formula  space group  system  functional  result  measured
wurtzite-derived Zn<sub>3</sub>WN<sub>4</sub>  -  -3.6% biaxial strain parallel to (100)  PBE0@PBE  calculated lowest direct bandgap 4.945 eV  -
CoNiSi<sub>2</sub>  P2<sub>1</sub>  -  DFT-LDA  electronic density of states near the Fermi level (within about 0.2 eV) 0.417 states/eV per atom  -
Sc3Ga5BAl3N12  P31m  -  DFT (PBEsol)  calculated lowest direct bandgap 2.306 eV  -
TiO<sub>2</sub>  P3<sub>2</sub>21  -  DFT-LDA  calculated band-gap energy 3.4 eV  TiO2 (phase not stated): band gap = 3.2 eV (bulk)
monoclinic CsHSO4  -  -1.6% uniaxial strain parallel to [100]  DFT (PBEsol)  volume 16 Å3/atom  unstrained CsHSO4 (P21/c): volume = 16.31 Å³/atom (diffraction)
CaFeF4  I4/mcm  -  PBE+U  highest spin magnetic moment among all atomic sites 3.790 Bohr magnetons  -
Pb<sub>2</sub>CdI<sub>6</sub>  P3m1  -  PBE+D3(BJ)  volume 39 Å3/atom  -
TiTa3Mo4  Cmm2  +1% biaxial strain in the (010) plane, other dimensions held  DFT-LDA  calculated band-gap energy 0.0 eV  -
CaHgF<sub>2</sub>I<sub>2</sub>  R-3m  -  PBE0@PBE  calculated lowest direct bandgap 4.748 eV  -
SiGe  Amm2  -  DFT-LDA  calculated band-gap energy 0.4 eV  Si0.5Ge0.5 (alloy, amorphous): optical gap = 1.43 eV (film, hydrogenated a-Si,Ge:H, about 50 at.% Ge, magnetron sputtered, Tauc plot)
tetragonal AgInSe<sub>2</sub>  -  -  HSE06 hybrid DFT  calculated lowest direct bandgap 0.933 eV  band gap = 1.24 eV (chalcopyrite, 300 K)
ZrTiN<sub>2</sub>  R-3m  ε_[11-20] = -3.6%, uniaxial  DFT (PBEsol)  electronic density of states near the Fermi level (within about 0.2 eV) 0.387 states/eV per atom  -